## TaNbO<sub>5</sub> (space group Pmc2<sub>1</sub>), -4.5% uniaxial strain along [100]
PBEsol results
average volume per atom: 12.0 Å³ per atom

## LiIrAl2 (space group Fm-3m)
PBE results
remark: without LO-TO splitting
ω<sub>max</sub>(Γ): 437 1/cm

## Pb<sub>2</sub>SeS (space group P4/mmm), +0.8% uniaxial strain along [001]
PBE results
lattice constant a: 4.323 Å
lattice constant c: 6.163 Å
density ρ: 7.575 g/cm3
avg. NN distance r<sub>NN</sub>: 3.057 Å
smallest first-neighbour distance of sulfur: 3.057 Å
longest center-to-vertex distance in the S coordination polyhedron: 3.081 Å

## BaCu<sub>3</sub>V<sub>4</sub>O<sub>12</sub> (space group R-3)
PBE+U results
lattice constant a: 10.62 Å
lattice constant c: 6.488 Å

## PdNiSi<sub>2</sub> (space group P2<sub>1</sub>/m), +1% biaxial strain in the (001) plane
WC results
D(E) averaged from about 0.2 eV below to about 0.2 eV above E<sub>F</sub>: 0.307 states/eV per atom

## PbMn2SeTe2 (space group Imm2), on the lattice of PbMg2SeTe2
PBEsol results
total magnetic moment per atom: 1.67 μB per atom

## HfGe<sub>3</sub>O<sub>8</sub> (space group Cmmm)
r2SCAN results
longest center-to-vertex distance in the Ge coordination polyhedron: 1.961 Å

## WVO4 (space group Cmmm)
r2SCAN results
D(E) averaged from about 0.2 eV below to about 0.2 eV above E<sub>F</sub>: 0.283 states/eV per atom
spin polarisation in the vicinity of the Fermi level: 73.36 %
largest atomic spin magnetic moment: 1.818 Bohr magnetons

## ScSbCo<sub>2</sub>O<sub>6</sub> (space group R3)
PBE+U results
formation enthalpy: -2.20 eV per atom

## WMoSe3Te, sheet, +1.5% uniaxial strain along a shortest lattice vector, other dimensions held
rev-vdW-DF2 results
computed minimum direct energy gap: 1.344 eV

## cubic diamond (C)
CHGNet 0.3.0+D3(BJ) (machine-learned potential) results
average volume per atom: 5.6 Å³ per atom
expt.: volume 5.67 Å³/atom (323 K, diffraction)

## AlBNP (space group P3m1), +2% biaxial strain in the (0001) plane
PBE results
lowest Γ-point phonon frequency excluding acoustic modes (imaginary reported as negative): 181.0 1/cm